Calculated properties

Compound  Space group  Case  experiment  Functional  Remark  Result
L21 AlCo2Ta  -  +0.5% biaxial strain in the (001) plane  unstrained AlCo2Ta (Fm-3m): ordered moment = 0.75 μB (for Co)  BLYP  -  density of states within about 0.2 eV of the Fermi energy 0.378 states/eV per atom; mean Fermi velocity ⟨vF⟩ 3.071 10⁵ m/s; near-EF spin polarization 28.92 %; maximum local spin moment 0.995 μB
Cu4Pd5  I4/mmm  -1% biaxial strain in the (100) plane  -  hybrid DFT (HSE06)  -  density of states within about 0.2 eV of the Fermi energy 0.333 states/eV per atom; strain energy per atom 1.977 meV per atom; mean in-plane normal stress in the tension-positive convention -2.307 GPa
Pd8Pt  I4/mmm  -  -  DFT (r2SCAN)  -  density of states within about 0.2 eV of the Fermi energy 2.002 states/eV per atom
Se4Ti5  I4/m  at 7.5 GPa  -  r2SCAN+SOC  -  density of states within about 0.2 eV of the Fermi energy 0.637 states/eV per atom
AlCoPtTa  F-43m  -  -  BLYP  -  density of states within about 0.2 eV of the Fermi energy 0.854 states/eV per atom; mean Fermi velocity ⟨vF⟩ 2.472 10⁵ m/s; near-EF spin polarization -52.91 %; maximum local spin moment 1.151 μB
Hf5Se4  I4/m  -  -  HISS  -  density of states within about 0.2 eV of the Fermi energy 0.293 states/eV per atom
AsCuNb6P  P-6  +1.2% biaxial strain in the (0001) plane  -  optB88-vdW  -  density of states within about 0.2 eV of the Fermi energy 0.912 states/eV per atom
Ba2CuPt  R3m  -1.5% biaxial strain in the (0001) plane  -  optB88-vdW  -  density of states within about 0.2 eV of the Fermi energy 0.912 states/eV per atom; mean Fermi velocity ⟨vF⟩ 3.093 10⁵ m/s; strain energy per atom 3.610 meV per atom; mean in-plane normal stress in the tension-positive convention -1.084 GPa
CsTaBr3  P63/mmc  on the lattice of CsTaCl3  -  mBEEF  doubtful: the k-mesh, or the interpolation on it, may be too coarse  density of states within about 0.2 eV of the Fermi energy 0.304 states/eV per atom
SiTiV  P4/nmm  -  -  DFT (LDA)  -  density of states within about 0.2 eV of the Fermi energy 0.499 states/eV per atom
Mo  Pm-3n  -  -  hybrid DFT (HSE06)  -  density of states within about 0.2 eV of the Fermi energy 0.402 states/eV per atom
Ca3Cu4Sr  P3m1  -2% uniaxial strain along [1-100]  -  DFT-PBEsol  -  density of states within about 0.2 eV of the Fermi energy 0.552 states/eV per atom; strain energy per atom 1.988 meV per atom; tension-positive uniaxial stress -1.125 GPa